Calculated properties

DFT-PBEsol gives PtSb in F4̄3m a volume of 26 Å³/atom. Measurements on PtSb (P63/mmc) find a volume of 20.10 Å³/atom (diffraction). DFT-PBEsol gives ZrGeSi₂O₈ in C2/m (under 6 GPa) a volume of 9 Å³/atom. DFT-PBE gives ordered Ba₀.₅Sr₀.₅ZrO₃ in Imm2 (remark: doubtful: the cell may not be fully relaxed) a volume of 15 Å³/atom. DFT-PBEsol gives Zr₃CN₂ in P3̄m1 (uniaxial strain ε = +1.5% along [11̄00]) a volume of 12 Å³/atom. PET-OMat-S+D3(BJ) (machine-learned potential) gives K3BiCl6 in Fm-3m a volume of 35 Å³/atom. PET-MAD-S 1.6 (machine-learned potential) predicts that klockmannite copper monoselenide in P6₃/mmc ((0001) biaxial strain, ε = +2%) has a volume of 21 Å³/atom. As measured, unstrained CuSe (P63/mmc) has a volume of 19.31 Å³/atom (diffraction). DFT-PBE gives rock-salt zirconium mononitride (uniaxial strain ε = +1% along [111]) a volume of 12 Å³/atom. In the lab, unstrained ZrN (Fm-3m) shows a volume of 11.99 Å³/atom (diffraction). SevenNet-l3i5 (machine-learned potential) predicts that Al₂GaN₃ in Cm (uniaxial strain ε = -3.6% along [100]) has a volume of 11 Å³/atom.